DFT results

At the HISS level, neutral Pt on the Ga site (8-fold site) in tetragonal La2ScPt4Ga3 (space group P-4m2, tetragonal) (periodic cell with 30 atoms) shows a density of states within about 0.4 eV of the Fermi level of 0.511 states/eV per atom. At the PBEsol level, the (100) facet of tetragonal YIr4Ge6 (space group I-42m, tetragonal) (9.9 Å slab) shows a work function of 4.71 eV. According to PET-OMat-S (machine-learned potential), orthorhombic PdAg3 (space group Pmmn, orthorhombic) has a volume of 17.1 Å³ per atom. According to HSE06, Hf incorporated on the Ca sublattice in orthorhombic CaAg2Sn (space group Pmmn, orthorhombic) (1 in every 8 substituted) has a substitution energy of 1.77 eV. According to PBEsol, the (110) surface of Ti2Ga3 (space group P4/m) (4.4 Å film) has a work function of 3.84 eV. At the LDA level, tetragonal Tl2MnBrCl5 (space group I4mm, tetragonal) shows a hole mass (harmonic mean over directions) of 0.656 m_e, a largest spin moment on one atom of 2.646 μB, a magnetocrystalline anisotropy (positive for an easy axis) of -0.033 meV/atom, a magnetocrystalline anisotropy per volume (positive for an easy axis) of -0.228 MJ/m³, an orbital moment of the most magnetic element of 0.003 μB and an energy of mixing from Tl2MnBr6 and Tl2MnCl6 in the Fm-3m structure of 1.709 meV/atom. According to SOGGA, orthorhombic Bi2SiO5 (space group Cmc2_1, orthorhombic) (remark: doubtful: it includes the strain energy of another functional's geometry) has an energy of formation of -1.90 eV per atom. At the BEEF-vdW level, Te incorporated on the I sublattice in monoclinic BaH4O2I2 (space group C2/c, monoclinic) (1 in every 8 substituted) shows a net spin moment of the cell of 0.999 μB and a largest spin moment on one atom of 0.390 μB. At the PBEsol+SOC level, the (110) facet of tetragonal TiTa2 (space group I4/mmm, tetragonal) (9.3 Å slab) shows a density of states within about 0.2 eV of the Fermi level of 1.485 states/eV per atom. According to r2SCAN, hexagonal HfAuAl (space group P-62m, hexagonal) has a calculated band gap of 0.00 eV. According to HSE06, monoclinic Ta3V2S8 (space group C2/m, monoclinic) has a net moment of 0.23 μB per atom. At the r2SCAN+rVV10 level, orthorhombic SrCuCo2F8 (space group Cmmm, orthorhombic) shows a volume of 13.2 Å³ per atom. According to r2SCAN+SOC, Tl incorporated on the In sublattice (next to 12 In) in cubic ordered In0.875Al0.125 (space group Fm-3m, cubic) (1 in every 28 substituted) (remark: doubtful) has a density of states within about 0.4 eV of the Fermi level of 0.545 states/eV per atom. According to r2SCAN+SOC, the (100) facet of tetragonal BaPdSn3 (space group I4mm, tetragonal) (9.8 Å slab) has a work function of 3.76 eV. According to PBEsol, Mo incorporated on the As sublattice in enargite Cu3AsS4 (1 in every 4 substituted) has a density of states within about 0.4 eV of the Fermi level of 0.309 states/eV per atom. At the evGW@r2SCAN level, rhombohedral KLaS2 (space group R-3m, rhombohedral) shows a calculated widest gap near the Fermi level of 5.273 eV and a calculated gap between filled and empty levels of 5.273 eV. In experiments on KLaS2 (R-3m), the band gap is 3.82 eV (doped, band edge in photoluminescence excitation).